Computed values

With LDA, we obtain for Ti4ZnInN2 (space group P-6m2) a mean density of states in a window of roughly ±0.2 eV centred on EF of 0.457 states/eV per atom.
Calculations on GeO2 (space group Pna21) (uniaxially strained by +1% along [100]) with GGA-PBEsol yield a total energy per atom referenced to zero strain of 0.184 meV atom⁻¹ and an axial stress under uniaxial loading (tensile positive) of 0.383 GPa.
With LDA, we obtain for SrSeO4 (space group I41/a) (biaxially strained by -1.5% in the (001) plane) an average volume per atom of 13 Å^3/atom. Measurements on unstrained SrSeO4 (P21/c) find a volume of 14.52 Å³/atom (diffraction).
With r²SCAN, we obtain for InGaAl3P5 (space group Imm2) (biaxially strained by -0.5% in the (001) plane) an average volume per atom of 21 Å^3/atom.
With GGA-PBEsol, we obtain for Cu2CdSnSTe3 (space group Cm) (under an applied pressure of 1 GPa) an average volume per atom of 27 Å^3/atom.
With r2SCAN+SOC, we obtain for La3LuN2Se2F2 (space group Cm) a ΔHf of -2.6 eV per atom.
With LDA, we obtain for TiSSe (space group Pmn21) a mean density of states in a window of roughly ±0.4 eV centred on EF of 0.322 states/eV per atom.
Calculations on ScRhPt2 (space group P4/mmm) (+2% uniaxial deformation along [100], cell otherwise fixed) with HSE06 yield a mean density of states in a window of roughly ±0.2 eV centred on EF of 0.624 states/eV per atom, a mean carrier speed at the Fermi energy of 5.460 10⁵ m/s, a total energy per atom referenced to zero strain of 6.137 meV atom⁻¹ and an axial stress under uniaxial loading (tensile positive) of 6.234 GPa.